DFT results

Crystal  Symmetry  Case  Theory  Remark  Result  experimental value
RhIr3B  P3m1  compare: mixture  PBE against the same mixture  -  PBE decomposition energy E_d (compound minus competing-phase mixture) 61 meV per atom  -
Hf3CN2  Immm  -  DFT-PBEsol  -  theoretical E_gap 0.0 eV  -
orthorhombic Cl₂I₂LaO₁₂Y₃  P2₁2₁2, #18  -  DFT (r2SCAN)  -  E_f -2.1 eV per atom  -
FeTiO3  P-1  -  r2SCAN+U  -  mean atomic volume 11 Å³ per atom  FeTiO3 (R-3): volume = 10.53 Å³/atom (diffraction)
VFeCo  I4mm  -  DFT (r2SCAN)  -  maximum local magnetic moment 2.67 Bohr magnetons; magnetization 0.94 T; spin polarization ratio at the Fermi energy (absolute value) 47 %  -
orthorhombic PbS₂Sn  Pmc2₁, #26  -  r2SCAN+rVV10  -  conduction-band density of states effective mass 0.40 m_0; m*_e along the lightest axis 0.19 m_0; heaviest principal electron mass 0.43 m_0; energy separation to the next conduction band at the CBM 0.98 eV; m*_DOS,h 0.66 m_0; m_h* along the lightest direction 0.35 m_0  -
trigonal LiPS₂Tm₂  P3̄m1, #164  -  hybrid DFT (HSE06)  4f levels left out  theoretical E_g^dir 2.34 eV  -
trigonal IO₆RbTi  P312, #149  -  r2SCAN with independent particles and G0W0's gap, where absorption reaches 1 per μm  by direct transitions alone, 0.69 eV above the indirect gap  threshold energy hν for an absorption coefficient of 1 per micron 5.20 eV  -
rhombohedral As₄I₂Te₅  R3̄m, #166  -  r2SCAN+D4  -  density ρ 5.84 g cm⁻³; decomposition energy (negative if stable) 15 meV per atom  -
NaSnAs  P63mc  -  DFT (r2SCAN)  -  density ρ 4.38 g cm⁻³; decomposition energy (negative if stable) -26 meV per atom; cohesive energy 2.82 eV per atom  -
tetragonal Ac₂BaO₅Pt  P4/mbm, #127  element: Ba  r2SCAN, harmonic  -  min ω_opt(Γ) (r2SCAN, < 0 if imaginary) 55 cm-1; r2SCAN wavenumber of the highest optical mode at Γ excluding the non-analytical term 673 cm-1; r2SCAN minimum phonon frequency ω_min over cell-doubling modes (< 0 if imaginary) 23 cm-1; r²SCAN minimum phonon frequency (negative if imaginary, otherwise set to 0) 0 cm-1; ω_max (r2SCAN) 674 cm-1; phonon DOS centroid (r2SCAN) 242 cm-1  -
Ba2Cd  I4/mmm  -  PBEsol with the coupling to phonons  -  Sommerfeld constant γ 12.04 mJ/(mol K²)  -
monoclinic MoO₃·H₂O  P2₁, #4  -  r2SCAN+rVV10  -  mean atomic volume 10 Å³ per atom  -
tetragonal Hf₂OsRe₂W  P4/mmm, #123  -  DFT (r2SCAN)  -  density ρ 18.45 g cm⁻³; cohesive energy 7.76 eV per atom; DOS at E_F 0.226 per eV per atom  -
BaMg2RhH8  Pmmm  -  r2SCAN+rVV10, for the best-conducting or the mean polarisation  -  energy of the first plasmon for the polarisation of highest conductivity or averaged over polarisations 2.11 eV  -
orthorhombic BrTe₃Tl₂  Cmcm, #63  -  r2SCAN+rVV10, from the optical spectrum  -  intraband plasma frequency 6.31 eV  -